First-principles data

Calculations on zinc silicon nitride (R3m, No. 160) with HSE06 hybrid DFT yield a theoretical band gap of 2.06 eV.
With HSE06 hybrid DFT, we obtain for bismuth antimonide (R3m, No. 160) (remark: doubtful: the gap is so narrow that the bands may be crossed or inverted) a theoretical band gap of 0.08 eV.
Calculations on SnSi3O8 (Immm) (+3% biaxial strain in the (010) plane) with DFT (PBEsol) yield a maximum first-shell bond length around silicon of 2.046 angstrom.
Calculations on Co3IrSi4 (R3, No. 146) with GFN1-xTB (tight binding) (remark: without LO-TO splitting) yield a top zone-centre optical mode of 388 1/cm.
With DFT (PBEsol), we obtain for a sheet of GaAsSe2Te (on the lattice of ScAsSe2Te) a theoretical direct band gap of 1.128 eV.
With PET-OMat-S (machine-learned potential), we obtain for NbHfO4 (P-4m2, No. 115) (+1% axial strain in the [001] direction) a volume per atom of 11.2 A^3/atom.
With DFT (PBE), we obtain for K2NaMnF6 (I4/mmm) (-1.2% biaxial strain in the (001) plane) a net magnetic moment μ of 0.40 μ_B/atom.
Experimentally, AlGa3N4 (alloy, P63mc) has a band gap of 3.95 eV (film, 106 nm, 300 K, spectroscopic ellipsometry). Calculations on AlGa3N4 (Pm, No. 6) with HSE06@PBE yield a theoretical direct band gap of 3.744 eV.
Calculations on Pb4SnSeTe4 (R3m, No. 160) with PET-OMAD-S (machine-learned potential) yield a formation energy of -0.38 eV/atom.
Calculations on NbRu (P4/mmm) with DFT (PBEsol) yield a bulk modulus of 255 GPa.
Calculations on silver aluminate (P6_3/mmc, No. 194) (under 8 GPa) with r2SCAN+D3(BJ) yield a mass density of 6.636 g/cm3, a mean nearest-neighbour distance of 1.934 angstrom and a smallest separation between any silver atom and another atom of 2.075 angstrom.
Calculations on InBiFe2O6 (R3) with DFT (PBE) yield a net magnetic moment μ of 0.00 μ_B/atom.